We ran PET-MAD-S 1.6 (machine-learned potential) on Ta5MoSi2 (P-4m2) and found that its elastic stiffness constant C44 is 89.44 GPa, its Poisson's ratio (Voigt–Reuss–Hill average) is 0.268, its polycrystalline longitudinal sound velocity is 4.828 km/s, its transverse elastic wave velocity in the polycrystal is 2.718 km/s and its elastic Debye temperature θD is 355.9 K.

When SrO (Pm-3m) is calculated with r2SCAN+SOC, the ΔE relative to the B1 phase is 380.9 meV/atom.

We ran BEEF-vdW on HfTiSe2Te2 (P-3m1) and found that its average DOS within approximately ±0.2 eV of the Fermi level is 0.484 states/eV per atom, its shear modulus (VRH average) is 16.25 GPa, its polycrystalline Young's modulus (Hill) is 38.59 GPa, its elastic stiffness constant C11 is 75.33 GPa, its elastic stiffness constant C12 is 12.67 GPa and its elastic stiffness constant C13 is 5.45 GPa.

We ran HSE06 on Hf4N3O (Cmmm) and found that its calculated E_gap is 0.00 eV.

As measured, RhZr (phase not stated) has a band gap of 0 eV (a metal, no gap). When CsCl-type RhZr is calculated with MS2, the calculated E_gap is 0.00 eV.

When NaZnP (P-6m2) is calculated with AM05, the atomic volume is 20.5 A^3/atom.

We ran r2SCAN on MgInAlSe4 (I-4) ((110) in-plane biaxial strain of +1.5%) (remark: without LO-TO splitting) and found that its maximum zone-center phonon frequency (no LO-TO splitting) is 360 cm-1.

When Nb2Ni4Al3Ge3 (I4/mmm) is calculated with r2SCAN, the atomic volume is 13.4 A^3/atom.

Experimentally, Al3Zr (D023 tetragonal (tI16), I4/mmm) has a formation enthalpy of -206.4 kJ/mol (298 K, solution calorimetry in liquid Al). When Al3Zr (P4/mmm) is calculated with SCAN+rVV10, the formation energy per atom is -0.16 eV/atom.

We ran PET-OMat-S (machine-learned potential) on Ta5Cr (C2/m) and found that its lowest optical phonon frequency at Γ (imaginary shown as negative) is 88.88 cm-1.

When ZrSn3Te8 (R-3m) is calculated with MS-B86bl, the average DOS within approximately ±0.4 eV of the Fermi level is 0.589 states/eV per atom.

We ran SCAN on TaRuAs (F-43m) (-1.5% biaxial strain in the (111) plane) and found that its atomic volume is 16.8 A^3/atom.